DFT results

At the rVV10 level, alpha-SnO [P4/nmm, tetragonal] shows a lowest optical phonon frequency at Γ (imaginary shown as negative) of 107.8 cm⁻¹.
According to GGA-PBEsol, LuLaO3 [P3m1, trigonal] has a calculated Eg^dir of 4.433 eV. Measurements on LuLaO3 (Pnma) find an optical gap of 5.6 eV (at an unstated temperature, on a single crystal).
According to GGA-PBEsol, PtSnS4 [Imma, orthorhombic] (shear strain of +3% between the [100] and [010] directions) has a hole effective mass mh* harmonically averaged over directions of 0.659 m_e, a strain-induced change in total energy of 1.252 meV per atom and a shear stress τ of 0.612 GPa.
According to GGA-PBEsol, Pb2ZrSnO6 [Cm] (-1.2% biaxial strain in the (001) plane) has a volume per atom of 13.9 A^3/atom.
According to GGA-PBE, PdCoFe2 [P4/mmm, tetragonal] (biaxial ε∥ = -3%, (001) plane) has an εzz (z normal to the (001) plane) of 4.009 %.
At the r²SCAN+SOC level, AuCs2SbCl6 [P4/mmm, tetragonal] (remark: doubtful) shows a N(EF) of 0.115 states/eV per atom.
At the MACE-MPA-0 (machine-learned potential) level, Na2SO [P31m, trigonal] shows a Voigt–Reuss–Hill shear modulus of 15.24 GPa, a modulus of elasticity (Hill average) of 40.56 GPa, a C11 of 58.80 GPa, a C12 of 26.63 GPa, a C13 of 25.80 GPa and a C33 of 90.44 GPa.
At the GGA-PBEsol level, ReY3B7 [Cmcm, orthorhombic] (biaxial ε∥ = -1.6%, (001) plane) shows a longest B–neighbour distance in the first coordination sphere of 1.956 Å and an εzz (z normal to the (001) plane) of 0.790 %.
According to HSE06@PBE, SnSiO4 [Cc] (-1.5% uniaxial strain along [100]) has a calculated electronic band gap of 4.52 eV.
At the GGA-PBE level, AlGaInLuO6 [Cm, monoclinic] (+2.4% axial strain in the [010] direction) shows a me* of 0.29 m_e.
According to GLLB-SC, a two-dimensional crystal of PtSnS2Se2 (uniaxially strained in-plane by +2%, normal to a shortest lattice vector) has a me* of 0.50 m_e.
According to RPBE, VO [I4/mmm, tetragonal] (under an applied pressure of 8 GPa) has an electronic density of states near the Fermi level (within about 0.4 eV) of 0.499 states/eV per atom and a max. atomic spin moment ms of 1.966 Bohr magnetons.
According to r²SCAN, Hf3N4 [I-43d, cubic] has a Voigt–Reuss–Hill shear modulus of 31.98 GPa, a modulus of elasticity (Hill average) of 89.52 GPa, a C11 of 168.1 GPa, a C12 of 139.2 GPa and a C44 of 54.07 GPa.
At the GGA-PBEsol level, C14 Laves phase Fe2Nb (biaxial ε∥ = -4.5%, (0001) plane) (remark: doubtful) shows an a-axis lattice constant of 4.504 Å, a lattice parameter c of 8.063 Å, a density of 9.595 g cm⁻³, a mean nearest-neighbour (NN) spacing of 2.396 Å, a shortest Fe–X distance (X in the first shell) of 2.215 Å and a longest Fe–neighbour distance in the first coordination sphere of 2.410 Å. Experimentally, unstrained Fe2Nb (MgZn2 type, P63/mmc) has a = 4.834 Å.
According to GGA-PBE, HfN [P63/mmc] (-1% biaxial strain in the (0001) plane) has a lowest optical phonon frequency at Γ (imaginary shown as negative) of 127.2 cm⁻¹.
At the PET-MAD-S 1.6 (machine-learned potential) level, Nb3W2 [Fmmm, orthorhombic] (remark: without LO-TO splitting) shows a highest optical phonon frequency at Γ of 179 cm⁻¹.
According to GGA-PBEsol, Ga3AlO6 [R3, rhombohedral] (biaxial ε∥ = -1.5%, (0001) plane) has a calculated Eg^dir of 3.301 eV. Experimentally, Al0.5Ga1.5O3 (alloy, monoclinic beta, C2/m) has a band gap of 5.15 eV (film, XPS energy loss onset).
At the GGA-PBEsol level, SrAl2ZrO6 [R32] (at 4 GPa) shows an a-axis lattice constant of 5.220 Å, a lattice parameter c of 12.61 Å, a density of 5.505 g cm⁻³, a mean nearest-neighbour (NN) spacing of 1.940 Å, a shortest O–X distance (X in the first shell) of 1.840 Å and a longest O–neighbour distance in the first coordination sphere of 2.060 Å.
At the GGA-PBEsol level, ZrY2Ba [P-6m2, hexagonal] (-1% axial strain in the [1-100] direction) shows an electronic density of states near the Fermi level (within about 0.2 eV) of 1.352 states/eV per atom, a strain-induced change in total energy of 0.462 meV per atom and a uniaxial stress (+ tensile, − compressive) of -0.466 GPa.
At the GLLB-SC level, GeSi5 [Imm2, orthorhombic] (+2% axial strain in the [001] direction) shows a calculated electronic band gap of 0.81 eV.
At the GFN1-xTB (tight binding) level, MoSSe [P-6m2, hexagonal] (+2% axial strain in the [11-20] direction) (remark: doubtful: it relaxed to a cell whose proportions differ from the given one's by over 8%) shows a hole effective mass mh* harmonically averaged over directions of 1.436 m_e, a strain-induced change in total energy of 2.872 meV per atom and a uniaxial stress (+ tensile, − compressive) of 2.370 GPa.
At the HSE level, 1T-HfSe2 [P-3m1] shows a calculated electronic band gap of 1.05 eV. In the lab, it shows a band gap of 1.13 eV (1T octahedral layered).
At the GFN1-xTB (tight binding) level, GaIn3N3As [P3m1, trigonal] (shear strain of +3% between the [0001] and [11-20] directions) shows a strain-induced change in total energy of 0.710 meV per atom and a shear stress τ of 0.419 GPa.
According to GGA-PBEsol, Ni3Co3Fe2 [P-4m2, tetragonal] (biaxial ε∥ = +0.75%, (001) plane) has an electronic density of states near the Fermi level (within about 0.2 eV) of 0.759 states/eV per atom, a spin polarization ratio near the Fermi energy of -50.23 %, a max. atomic spin moment ms of 2.698 Bohr magnetons, a strain-induced change in total energy of 0.882 meV per atom and an average in-plane normal stress (+ tensile, − compressive) of 1.929 GPa.
At the r²SCAN level, Ta2Nb3N5 [P-6m2] (-0.75% biaxial strain in the (0001) plane) (remark: doubtful) shows an electronic density of states near the Fermi level (within about 0.2 eV) of 0.040 states/eV per atom.
At the GGA-PBE level, Pb5SSeTe3 [I4mm] shows an a-axis lattice constant of 4.535 Å, a lattice parameter c of 31.95 Å, a density of 7.733 g cm⁻³, a mean nearest-neighbour (NN) spacing of 3.076 Å, a shortest Se–X distance (X in the first shell) of 2.960 Å and a longest Se–neighbour distance in the first coordination sphere of 3.278 Å.
According to GGA-PBEsol, NiAlNb2 [Pmm2, orthorhombic] (under an applied pressure of 8 GPa) has a volume per atom of 14.5 A^3/atom.
At the PET-MAD-S 1.6 (machine-learned potential) level, BaPbTi2O6 [Imm2] (-1.5% biaxial strain in the (001) plane) shows a strain-induced change in total energy of 5.891 meV per atom and an average in-plane normal stress (+ tensile, − compressive) of -5.071 GPa.
According to r²SCAN, NbRuSr2O6 [P4/mmm, tetragonal] (remark: doubtful) has a spin polarization ratio near the Fermi energy of -78.49 %.
At the bond-order (force field) level, Cd2SeTe [R3m, rhombohedral] shows a compression modulus of 44 GPa.
According to mBJ, TlAgI2 [I4/mcm, tetragonal] (biaxial ε∥ = +0.5%, (001) plane) has a calculated electronic band gap of 1.97 eV.
At the PET-MAD-S 1.6 (machine-learned potential) level, GePb2C3 [P3m1, trigonal] (remark: doubtful: it includes the strain energy of another functional's geometry) shows a formation enthalpy of 1.45 eV/atom.